Computed values

Sc2SiTe5 in P-1 / r2SCAN+rVV10 / volume 30.4 Å³ per atom
FeMnGe in No. 62 / r²SCAN / volume 13.3 Å³ per atom
WInO3 in No. 2, no spin / r²SCAN / volume 16.2 Å³ per atom
WSe5 in No. 4 / r2SCAN+rVV10 / volume 26.4 Å³ per atom
C6N4Se2Cl2 in No. 84 / r2SCAN+D4 / volume 17.6 Å³ per atom
Sr4O3 in No. 99 / r²SCAN / volume 23.0 Å³ per atom
GeTaWS7 in No. 2 / r2SCAN+rVV10 / volume 21.6 Å³ per atom
Bi2YLiNaCs in No. 59 / r²SCAN / volume 36.4 Å³ per atom
MgNi5As4 in Cmc21 / r2SCAN+rVV10 / volume 14.2 Å³ per atom
BiCsSe2 in No. 15 / r2SCAN+rVV10 / volume 40.5 Å³ per atom
InMnYO5 in No. 62 / r2SCAN+U / volume 11.8 Å³ per atom
ThSi in No. 225 / r2SCAN+rVV10 / volume 27.5 Å³ per atom [measured: ThSi (Pnma): volume 24.08 Å³/atom (diffraction)]